Calculated properties

| Formula | Symmetry | Theory | Remark | Result | measured |
|---|---|---|---|---|---|
| cubic ZnCo2Ti | Fm-3m | r²SCAN | - | R at λ = 450 nm 54 %; R at λ = 550 nm 50 %; R at λ = 633 nm 51 %; R at λ = 650 nm 51 % | - |
| cubic Al2Ir3La5 | I213 | r²SCAN | - | compression modulus 74 GPa | - |
| Hf3Cu4Zn2 | C2/m | r²SCAN | metallic, and in good metals electrons carry most of the heat | B/G ratio 3.22; longitudinal elastic wave velocity (vl) 3.87 km s⁻¹; S-wave velocity VS 1.81 km s⁻¹; average sound velocity 2.04 km s⁻¹; θ_Debye 245 K; minimum lattice thermal conductivity κ_min 0.68 W/(m K) | - |
| Cs2TcF7 | C2/c | r²SCAN | - | electric field gradient Vzz at Cs 7.13 ×10²¹ V/m²; asymmetry parameter of the electric field gradient at Cs 0.54; abs(CQ) for Cs 0.591 MHz; position of the highest-frequency peak in the cesium NQR spectrum 0.123 MHz; electric field gradient Vzz at Tc -13.0 ×10²¹ V/m²; asymmetry parameter of the electric field gradient at Tc 0.26 | - |
| monoclinic barium carbonate | P21/m | r²SCAN | - | electric field gradient Vzz at Ba 4.99 ×10²¹ V/m²; asymmetry parameter of the electric field gradient at Ba 0.78; abs(CQ) for Ba 28.5 MHz; position of the highest-frequency peak in the barium NQR spectrum 15.6 MHz; electric field gradient Vzz at C 3.02 ×10²¹ V/m²; asymmetry parameter of the electric field gradient at C 0.02 | BaCO3 (Pnma): field gradient asymmetry = 0.33 (for Ba, by nuclear magnetic resonance), quadrupole coupling = 17.4 MHz (for Ba, for ¹³⁷Ba, by nuclear magnetic resonance) |
| hexagonal Al3Zr3Si2 | P-62m | r²SCAN | - | wavelength of the reflectance dip 490 nm; reflectivity at the dip 46 % | - |
| monoclinic AgBF5 | C2/c | r²SCAN | - | mean Bader atomic volume of silver 15.9 Å3; mean Bader atomic volume of boron 1.0 Å3; mean Bader atomic volume of fluorine 15.4 Å3 | - |
| trigonal UP2O6F2 | P-3m1 | r2SCAN+rVV10 shifted to the HSE06 gap | - | long-wavelength index of refraction 1.63; electronic part of the relative permittivity (εel) 2.66; refractive index n (λ = 589 nm) 1.65; long-wavelength birefringence 0.082; birefringence value (Δn) at λ = 589 nm 0.090; Abbe number (νd) 55 | - |
| orthorhombic SnCrCdS4 | Imma | r²SCAN | - | dNN(Cr–S) 2.39 Å; dNN(Cd–S) 2.53 Å; dNN(Sn–S) 2.64 Å | - |
| Zr2Ru3In | P4/mmm | r²SCAN | - | interband contribution to ε2 at 3 eV 23; interband contribution to ε2 at 5 eV 13 | - |
| orthorhombic SrTaO2N (strontium tantalum oxynitride) | Pmc21 | r2SCAN shifted to the HSE06 gap | - | n (E ∥ a, λ = 589 nm) 2.25; RI at 589 nm (along b) 2.50; refractive index at 589 nm for light polarized along c 2.72 | - |
| NASICON-type lithium iron(III) phosphate | - | r2SCAN+U | - | net magnetization 0.00 Bohr magnetons per atom | - |